Calculated properties

* ScYN2 in #47: r2SCANh calculated band gap 1.01 eV
* PbCdSe2 in #166, under uniaxial strain of +2% in the [0001] direction: GW (G₀W₀@r2SCAN) calculated band gap 0.97 eV
* BiInF6 in #148: DD-r2SCANH+SOC calculated band gap 7.62 eV
* CaAu5 in F-43m: HISS+SOC calculated band gap 0.00 eV [lab value: band gap 0 eV (AuBe5 type, a metal, no gap)]
* rutile germanium dioxide, under uniaxial strain of +1% in the [110] direction: HSE06 calculated band gap 3.71 eV [lab value: unstrained GeO2 (rutile, P42/mnm): band gap 4.68 eV]
* MnRh2Al3 in #123, under biaxial strain of +1.5% in the (001) plane, other dimensions fixed: HISS (remark: doubtful: the cell isn't fully relaxed) calculated band gap 0.00 eV
* LaHfNi in P4/nmm: PBEsol+DMFT calculated band gap 0.00 eV
* ordered Ga0.25Al0.75N in #38: PBEsol+D3(BJ) calculated band gap 3.11 eV [lab value: Ga0.25Al0.75N (alloy, P63mc): band gap 5.2 eV (film, doped, 295 K, photoluminescence)]
* HfZr2S6 in #162: HSE06+D3(BJ) calculated band gap 1.43 eV
* NaRbSeO4 in #82: DD-r2SCANH calculated band gap 9.07 eV
* ordered Ga0.125Al0.875N in #156: HISS+SOC calculated band gap 5.80 eV
* ordered Cd0.25Zn0.75O in #25: sX-LDA calculated band gap 1.96 eV [lab value: Cd0.25Zn0.75O (alloy, P63mc): band gap 2.46 eV (film, near-band-edge luminescence)]
* ScSbNi2O6 in #146: HISS (remark: not the ground state) calculated band gap 5.50 eV
* ordered GaAs0.8Sb0.2 in #119: optB88-vdW calculated band gap 0.00 eV
* Mg3ZnTe4 in I-42m: DSH calculated band gap 3.41 eV
* Ag4TiS4 in #121, constrained to the Ag4TiSe4 lattice: HSE06 calculated band gap 2.20 eV
* TaO in P4/nmm: r2SCAN calculated band gap 0.00 eV
* lonsdaleite (carbon), 2H diamond input geometry: HSE06 calculated band gap 4.49 eV [lab value: C (phase not stated): band gap 5.48 eV (0 K, indirect)]
* CaMnRhP2 in #119, under uniaxial strain of -1% in the [100] direction: LDA calculated band gap 0.00 eV
* WRu5Al4 in #123: LAK calculated band gap 0.00 eV
* NaAlO2 (sodium aluminate) in #122, constrained to the NaGaO2 lattice: r2SCAN calculated band gap 4.53 eV
* monoclinic H2CdO2, +3% biaxial strain parallel to (001): GW (G₀W₀@PBEsol) calculated band gap 3.33 eV [lab value: H2CdO2 (P-3m1): band gap 4.45 eV (nanostructure, 40 nm, optical absorption)]
* YGa4N5 in I4/m: HSE06 calculated band gap 2.48 eV
* Li2PtH6 in Fm-3m, +3.6% biaxial strain in the (001) plane, other dimensions held: mBJ calculated band gap 4.17 eV